| formula | symmetry | system | theory | remark | result | observed |
|---|---|---|---|---|---|---|
| CdMg$_{3}$F$_{8}$ | C2/m, No. 12 | - | PBEsol | - | mean distance from the Mg site to its 6 nearest neighbours 2.008 Å | - |
| WMoS2Se2 | P-6m2 | - | GFN1-xTB (tight binding) | doubtful: it relaxed to a cell whose proportions differ from the given one's by over 8% | lowest optical phonon at the zone centre (negative if imaginary) 20.18 cm⁻¹ | - |
| anhydrite (CaSO$_{4}$) | - | biaxial ε$_{∥}$ = -0.5%, (100) plane | r²SCAN+rVV10 | - | calculated band gap 6.84 eV | - |
| YSeH | P$\bar{6}$m2, No. 187 | - | HSE06@PBE | - | calculated smallest direct gap 2.841 eV | - |
| NaScZr$_{2}$O$_{6}$ | Amm2, No. 38 | - | PBE | - | formation energy -2.99 eV/atom | - |
| MoS2 | - | sheet | HSE06@PBE | - | calculated smallest direct gap 2.179 eV | - |
| NaMg$_{4}$LaSb$_{4}$ | P2/m, No. 10 | - | PBEsol | - | mean electron effective mass 0.31 m_e | - |
| Ba$_{2}$ZrTiO$_{6}$ | P4/mmm, No. 123 | - | r2SCAN | - | calculated smallest direct gap 2.386 eV | - |
| Ta$_{2}$O$_{5}$ | Pmmn, No. 59 | - | LDA | - | calculated band gap 2.19 eV | Ta2O5 (phase not stated): band gap = 4.0 eV (approximate) |
| Sr$_{3}$SSe$_{2}$ | P$\bar{6}$m2, No. 187 | - | PET-OMat-S+D3(BJ) (machine-learned potential) | - | volume 29.1 Å³/atom | - |
| GaAlAs2 | P-4m2 | - | HSE06 | - | calculated band gap 1.87 eV | - |
| Si2Sb2O | Cmc21 | - | PBE | doubtful: it includes the strain energy of another functional's geometry | formation energy -0.45 eV/atom | - |
| K$_{3}$BiSbCl$_{9}$ | P3m1, No. 156 | - | PBEsol | - | hole mass (harmonic mean over directions) 0.977 m_e | - |
| Rb3NbO8 | I-42m | -0.5% biaxial strain in the (100) plane | r2SCAN | - | volume 16.6 Å³/atom | - |
| gamma-Nb$_{5}$Si$_{3}$ | - | under 4 GPa | PET-OMAD-S (machine-learned potential) | - | volume 15.6 Å³/atom | Nb5Si3 (I4/mcm) at ambient pressure: volume = 16.03 Å³/atom (diffraction) |
| LaMnSi$_{2}$ | Cmcm, No. 63 | biaxial ε$_{∥}$ = +3.6%, (100) plane | LAK | - | net magnetic moment 0.83 μB/atom | LaMnSi2 (Cmcm): net moment = 0.45 μB/atom (extrapolated to infinite field, at 4.2 K, by magnetic measurements, on a polycrystal) |
| MnCo | P$\bar{6}$m2, No. 187 | +3% axial strain in the [0001] direction | PET-MAD-S 1.6 (machine-learned potential) | - | energy relative to the unstrained cell 11.76 meV/atom; uniaxial stress, positive in tension 12.63 GPa | - |
| Cd2ZnS3 | Imm2 | - | HSE06@PBE | - | calculated band gap 2.16 eV | - |
| Ge2SiN4 | Pm | - | PBE+D3(BJ) | - | calculated smallest direct gap 3.053 eV | - |
| CaCl$_{2}$ | Fm$\bar{3}$m, No. 225 | - | PBE | - | volume 25.5 Å³/atom | CaCl2 (Pnnm): volume = 28.09 Å³/atom (diffraction) |
| Bi$_{2}$Sb$_{2}$Se$_{3}$Te$_{3}$ | Cm, No. 8 | [001]–[010] shear strain: +1.12% | PBE+D3(BJ) | - | calculated band gap 0.00 eV | - |
| B2 CsCl | - | - | CHGNet 0.3.0 (machine-learned potential) | - | volume 37.7 Å³/atom | volume = 34.84 Å³/atom (diffraction) |
| In$_{3}$AlAs$_{4}$ | R3m, No. 160 | biaxial ε$_{∥}$ = -2.4%, (0001) plane | r²SCAN+rVV10 | - | calculated smallest direct gap 0.543 eV | - |
| Ca$_{2}$SbTaO$_{6}$ | I4/m, No. 87 | - | r2SCAN | doubtful: it includes the strain energy of another functional's geometry | formation energy -2.63 eV/atom | - |